Calculated properties

anti-K2NiF4-type Ca$_4$Bi$_2$O by HSEsol -> cell volume per atom 25.7 Å³ per atom
Bi$_4$O$_7$ [P$\bar{1}$], (100) plane strained biaxially by +3% by r²SCAN -> cell volume per atom 16.3 Å³ per atom; vs expt.: unstrained Bi4O7 (P-1): volume 15.47 Å³/atom (diffraction)
NaLuO$_2$ [P6$_3$/mmc], under uniaxial strain of +2% in the [1$\bar{1}$00] direction by r2SCAN+rVV10 -> cell volume per atom 13.2 Å³ per atom
Sn$_3$Si$_2$C$_3$ [Fmm2] by HISS -> cell volume per atom 17.2 Å³ per atom
AuK<sub>4</sub>RbSb<sub>2</sub> [R-3m] by SevenNet-0+D3(BJ) (machine-learned potential) -> cell volume per atom 36.1 Å³ per atom
NbCu$_4$ [I4/m] by HSE06 -> cell volume per atom 13.1 Å³ per atom
MgZn7S4O4 [Cm] by PBEsol -> cell volume per atom 15.2 Å³ per atom
ordered HgS$_{0.25}$Te$_{0.75}$ [Amm2] by HISS+SOC -> cell volume per atom 31.9 Å³ per atom
In$_4$BP$_4$As [I$\bar{4}$m2], at p = 1 GPa by r²SCAN -> cell volume per atom 22.8 Å³ per atom
Sb$_4$AlN$_5$ [I$\bar{4}$m2] by r2SCAN+D3(BJ)-ATM+SOC -> cell volume per atom 16.6 Å³ per atom
SrNi3Si2 [P6/mmm] by PBEsol -> cell volume per atom 14.5 Å³ per atom
MoAl$_4$ [I4/m] by MACE-MPA-0 (machine-learned potential) -> cell volume per atom 14.8 Å³ per atom
LaHfN$_2$I [P2$_1$/m], at p = 2 GPa by r²SCAN -> cell volume per atom 22.7 Å³ per atom
HfNb$_2$WN$_4$ [Pmm2] by SevenNet-0 (machine-learned potential) -> cell volume per atom 10.9 Å³ per atom
CuAlSn$_2$O$_6$ [R3] by HSE06 -> cell volume per atom 10.8 Å³ per atom
YWN$_3$ [R3c] by r²SCAN -> cell volume per atom 12.2 Å³ per atom